Within r²SCAN, neutral V_Ga (site 3 of 5) in Ga5AlN4As2 (Cm, monoclinic) (supercell of 36 atoms) (remark: doubtful: the result may have an error that comes from the set-up or the analysis) is found to have a mean outward shift of the defect site's first shell of neighbours of 0.261 Å.
Neutral F_i in Ga2Al3As4Sb (Imm2, orthorhombic) (30-atom supercell, referenced to the pure elements) was studied in DFT-LDA (remark: doubtful: it includes the strain energy of another functional's geometry), where its defect formation energy equals -3.31 eV.
Within HSE, LiAs (lithium arsenide) (P21/c, monoclinic) is found to have a calculated band gap of 0.93 eV.
Be6NiZn (R-3m) was studied in PET-OMat-S (machine-learned potential), where its energy of formation equals -0.09 eV per atom.
Ti4Fe2PdPtSb4 (I-4, tetragonal) was studied in BEEF-vdW (remark: doubtful: it includes the strain energy of another functional's geometry), where its energy of mixing from Ti2FePtSb2 and Ti2FePdSb2 in the I-42d structure equals 0.215 meV/atom.
The (001) surface of YRu4P2 (yttrium ruthenium phosphide) (P42/mnm, tetragonal) (5.6 Å slab) was studied in HSE, where its work function equals 4.40 eV.
The (100) surface of Cs2AgBiCl6 (cesium silver bismuth chloride) (I4/m, tetragonal) (3.8 Å slab) was studied in GGA-PBEsol, where its surface energy equals 0.27 J/m².
Within HSE, Sr2YAgSe4 (strontium yttrium silver selenide) (P2/m, monoclinic) is found to have a shear modulus (Hill average) of 25.17 GPa, a Young's modulus (Hill average) of 65.04 GPa, a Poisson's ratio (Hill average) of 0.292, a longitudinal speed of sound in a polycrystal of 4.046 km/s, a transverse speed of sound in a polycrystal of 2.194 km/s and an elastic Debye temperature of 242.0 K.
Cd_V (site 1 of 2) in MnV2ZrO6 (manganese vanadium zirconium oxide) (R3, rhombohedral) (1/8 substitution) was studied in r²SCAN, where its net spin moment of the cell equals 7 μB and its largest spin moment on one atom equals 4.287 μB.
Within GGA-PBEsol, the (110) surface of half-Heusler ScNiBi (F-43m) (10.9 Å film) is found to have a work function of 3.84 eV.
Within SevenNet-l3i5+D3(BJ) (machine-learned potential), Ag substituting for As in beta-As2Te3 (R-3m) (1 in 14) is found to have a substitution energy of -0.17 eV.
Within GGA-PBEsol, Y3IrCu2Al3 intermetallic (P-62m, hexagonal) is found to have a volume of 18.8 Å³ per atom.
W substituting for Te (6-fold site) in Te4O9 (R-3) (1 in 8) was studied in r2SCAN+rVV10, where its calculated widest gap near the Fermi level equals 2.935 eV and its calculated gap between filled and empty levels equals 2.935 eV.
A sheet of Ta2BSe2 (R-3m) (3 layers) was studied in rVV10 (remark: doubtful), where its cleavage energy equals 0.53 J/m².
The (010) surface of Au4ZnGe (gold zinc germanide) (Fddd, orthorhombic) (6.7 Å slab) was studied in GGA-PBEsol, where its density of states within about 0.2 eV of the Fermi level equals 0.447 states/eV per atom.
InAl4As4Sb (11-20) (R3m, rhombohedral) (8.3 Å slab) was studied in rev-vdW-DF2, where its ionization potential equals 5.29 eV.
The (100) surface of YCuBi2 intermetallic (P4/nmm, tetragonal) (9.0 Å slab) was studied in HSE (remark: doubtful: it includes the strain energy of another functional's geometry), where its surface energy equals 0.71 J/m².
Within mBEEF, Y2SSe2 (Immm) is found to have a hole mass (harmonic mean over directions) of 0.488 m_e.
Within DFT-LDA, Se_Mo in MoAs2 (molybdenum arsenide) (C2/m, monoclinic) (1/12 substitution) (remark: doubtful: it includes the strain energy of another functional's geometry) is found to have a substitution energy of 3.46 eV.
Within PBEsol+SOC, a (110)-oriented slab of MoIr intermetallic (thickness ≈ 10 Å, indexed as {100} in the underlying cubic cell) is found to have a density of states within about 0.2 eV of the Fermi level of 0.941 states/eV per atom.
Within AM05, ZnV2O6 (zinc vanadium oxide) (Amm2, orthorhombic) is found to have a calculated widest gap near the Fermi level of 1.445 eV and a calculated gap between filled and empty levels of 1.445 eV. Experimentally, ZnV2O6 (C2/m) has a band gap of 2.09 eV (powder, diffuse reflectance).
The (11-20) surface of Ni3CuAl3 (R3m) (6.7 Å film) was studied in GGA-PBEsol, where its mean distance to the nearest neighbour equals 2.395 Å, its distance between the film's outermost nuclei equals 5.809 Å and its shortest distance between two atoms equals 2.282 Å.
Within r²SCAN, Al4Ga2PN5 (C2, monoclinic) is found to have a mean distance from P to its 6 nearest neighbours of 2.341 Å and a mean distance from N to its 6 nearest neighbours of 2.131 Å.
Within r²SCAN, cubic perovskite SrFeO3 (Pm-3m, cubic) (remark: doubtful) is found to have a density of states within about 0.4 eV of the Fermi level of 0.154 states/eV per atom and a spin polarisation near the Fermi level of 1.90 %.
Ca4Bi4O8IBr3 (Cm) was studied in HSE, where its energy of formation equals -1.98 eV per atom.
Bi substituting for Sb (site 1 of 2) in Al5As3Sb2 (Cm) (1 in 6) was studied in HSE, where its calculated widest gap near the Fermi level equals 1.571 eV and its calculated gap between filled and empty levels equals 1.571 eV.
Within HSEsol+SOC, the (10-10) surface of AuNiBi2 (P-3m1) (7.5 Å film) is found to have a density of states within about 0.2 eV of the Fermi level of 0.381 states/eV per atom.
Within evGW0@r2SCAN, neutral V_O (site 6 of 8) in Mg3Al2GeO8 (Cm, monoclinic) (supercell of 28 atoms) is found to have a calculated gap between filled and empty levels of 2.887 eV.
The (110) surface of Ca3Zn2Si4 (calcium zinc silicide) (C2/m, monoclinic) (7.7 Å slab) was studied in r2SCAN+D4, where its density of states within about 0.2 eV of the Fermi level equals 0.273 states/eV per atom.
Within HSE, Ta_Sc in Sc2WRh9 intermetallic (P4/mmm, tetragonal) (1/8 substitution) is found to have a density of states within about 0.4 eV of the Fermi level of 0.540 states/eV per atom.
Within TM, TiRh3In2 intermetallic (Cmmm, orthorhombic) is found to have a density of states within about 0.4 eV of the Fermi level of 0.492 states/eV per atom.
Sr3PbO5 (strontium lead oxide) (P-43m, cubic) was studied in MACE-MPA-0 (machine-learned potential), where its Poisson's ratio (Hill average) equals 0.403, its longitudinal speed of sound in a polycrystal equals 4.210 km/s, its transverse speed of sound in a polycrystal equals 1.699 km/s and its elastic Debye temperature equals 214.0 K.